First-principles data

HSE06 run on Be8HfNb3 in Fmmm, orthorhombic finished: density of states within about 0.4 eV of the Fermi level = 0.302 states/eV per atom
MACE-MPA-0 (machine-learned potential) run on In2Al2P3Sb in R3m, rhombohedral, -3% equibiaxial strain in (11-20), other strain components zero finished: energy relative to the unstrained cell = 24.50 meV/atom, mean in-plane stress, positive in tension = -5.465 GPa
LDA run on spinel MgTi2O4 (remark: doubtful: it includes the strain energy of another functional's geometry) finished: formation energy = -3.23 eV per atom
r2SCAN run on gurimite (Ba3V2O8), (0001) in-plane biaxial strain of +1% finished: theoretical band gap = 4.13 eV [expt.: unstrained Ba3V2O8 (R-3m): optical gap 3.57 eV (powder, diffuse reflectance edge)]
PBEsol run on Ti3Mo3CN2 in P31m, trigonal finished: elastic constant C33 = 448.8 GPa, elastic constant C44 = 99.83 GPa, Poisson's ratio (Hill average) = 0.265, longitudinal speed of sound in a polycrystal = 7.641 km/s, transverse speed of sound in a polycrystal = 4.320 km/s, elastic Debye temperature = 623.8 K
MACE-MPA-0 (machine-learned potential) run on Mn2PtNi9 in P4/mmm, tetragonal finished: shear modulus (Hill average) = 95.29 GPa, Young's modulus (Hill average) = 245.6 GPa, elastic constant C11 = 281.2 GPa, elastic constant C12 = 154.4 GPa, elastic constant C13 = 150.3 GPa, elastic constant C33 = 272.8 GPa
r²SCAN+rVV10 run on C8H4N2S2 in P2_1/c, monoclinic, under 6 GPa pressure finished: theoretical smallest direct gap = 2.748 eV
PBEsol run on Fe7Ni2 in P-3m1, trigonal, (0001) in-plane biaxial strain of +1.2% finished: net magnetic moment = 2.15 μB per atom
r2SCAN run on Zr2ScCo3 in Immm finished: theoretical band gap = 0.00 eV
MACE-MPA-0 (machine-learned potential) run on FeCo6Ga3 in P2_1/m, monoclinic, under uniaxial strain of +3% in the [100] direction, other dimensions fixed finished: energy relative to the unstrained cell = 9.511 meV/atom, uniaxial stress, positive in tension = 8.236 GPa
HSE06 run on Pt3Ge in P63/mmc, on the lattice of Ni3Ge finished: density of states within about 0.2 eV of the Fermi level = 0.318 states/eV per atom
r2SCAN run on CsInZnSe2 in Cmme, orthorhombic finished: density = 4.600 g/cm³, mean distance to the nearest neighbour = 2.814 Å, lattice constant a = 5.876 Å, lattice constant b = 14.89 Å, lattice constant c = 7.775 Å, mean distance from the In site to its 2 nearest neighbours = 2.918 Å
r2SCAN run on K2In2S3Te in C2, +1% biaxial strain in the (010) plane finished: theoretical smallest direct gap = 2.268 eV
PBE0 run on chalcopyrite ZnSnP2 in I-42d, tetragonal, +3% equibiaxial strain in (110), other strain components zero finished: theoretical smallest direct gap = 1.835 eV [expt.: unstrained ZnSnP2 (chalcopyrite, I-42d): band gap 1.66 eV (at Γ)]
evGW@r²SCAN run on GaB4N3P2 in R3m, rhombohedral finished: onset of strong absorption (10 per μm) = 5.253 eV, reflectance at 589 nm = 18.64 %, refractive index at 589 nm = 2.519, extinction coefficient at 589 nm = 0.000, refractive index at 193 nm = 3.468, extinction coefficient at 193 nm = 0.797
PBEsol+D3 run on O2ClF in Cc, monoclinic finished: bulk modulus = 16 GPa
PBEsol run on CdSnBi2 in Fm-3m, cubic finished: formation energy = 0.08 eV per atom
MACE-MPA-0 (machine-learned potential) run on NbRu2Al in P4/mmm, tetragonal, (100) in-plane biaxial strain of -0.5% finished: energy relative to the unstrained cell = 1.095 meV/atom, mean in-plane stress, positive in tension = -2.349 GPa
r2SCAN run on RhCo6Pt in P4/mmm, tetragonal, (100) in-plane biaxial strain of -4.5% finished: density of states within about 0.2 eV of the Fermi level = 0.809 states/eV per atom, spin polarisation near the Fermi level = -60.57 %, largest spin moment on one atom = 2.022 μB
r2SCAN run on Ti2InN in P6_3/mmc, hexagonal, (0001) in-plane biaxial strain of +1.5% finished: strain normal to the (0001) plane = -1.317 %
SCAN+rVV10 run on CdSe in P6_3/mmc, hexagonal, initially C2/m finished: formation energy = -0.57 eV per atom [expt.: CdSe (P63mc): formation enthalpy -32.6 kcal/mol (300 K)]
PBEsol+DMFT run on PtFe in R-3m, rhombohedral finished: largest lasting moment of a d shell in the paramagnet = 2.664 μB, largest instantaneous moment of a d shell = 2.855 μB
PBEsol run on VSnS3Se in Ima2 finished: density of states within about 0.4 eV of the Fermi level = 0.513 states/eV per atom, spin polarisation near the Fermi level = 29.58 %, shear modulus (Hill average) = 21.84 GPa, Young's modulus (Hill average) = 54.78 GPa, largest spin moment on one atom = 0.769 μB, Poisson's ratio (Hill average) = 0.254
LDA run on Ge2SiC in R-3m, rhombohedral finished: density of states within about 0.2 eV of the Fermi level = 0.198 states/eV per atom